First-principles data

Mg2TiCu [I4/mmm] by PET-OMat-S (machine-learned potential) -> volume 17.7 Å³/atom
Ni5Ag [P4/mmm] by EAM (force field) -> volume 12.1 Å³/atom
Ru2Si [Fm-3m], at 8 GPa by DFT-r2SCAN -> volume 14.1 Å³/atom
SrLaAg2Sb2 [P-3m1] by optPBE-vdW -> volume 28.4 Å³/atom
Mg2HgZnTeSe3 [Pmm2] by DFT-PBEsol -> volume 27.4 Å³/atom
WIrTiAl [F-43m] by DFT-HSE06 -> volume 14.9 Å³/atom
CdZn5Te6 [P3m1] by DFT-PBEsol -> volume 28.9 Å³/atom
Cd2Hg2ZnS5 [R3m], +1.5% biaxial strain in the (0001) plane by DFT-PBEsol -> volume 24.2 Å³/atom
KAcSeTe [R3m] by DFT-r2SCAN -> volume 38.1 Å³/atom
VAuAl [Cmcm] by DFT-PBEsol -> volume 15.1 Å³/atom
wurtzite zinc monoselenide, +0.5% uniaxial strain along [11-20] by DFT-PBEsol -> volume 22.5 Å³/atom; vs experimental value: unstrained ZnSe (P63mc): volume 22.39 Å³/atom (diffraction)
Ca3PBr3 [Pm-3m], -1% uniaxial strain along [001] by DFT (LDA) -> volume 26.4 Å³/atom
ordered Mg0.5Cd0.5Te [P-4m2], +3% biaxial strain in the (001) plane by DFT (LDA) -> volume 32.9 Å³/atom
chalcopyrite CuInS2 [I-42d], -1.5% biaxial strain in the (001) plane by DFT-r2SCAN -> volume 21.0 Å³/atom; vs experimental value: unstrained CuInS2 (I-42d): volume 21.22 Å³/atom (diffraction)
Al6P2AsSb3 [P3m1] by DFT-HSE06 -> volume 25.1 Å³/atom
LaCeIr2Ga6 [Amm2], -1% biaxial strain in the (001) plane by MACE-MPA-0 (machine-learned potential) -> volume 19.7 Å³/atom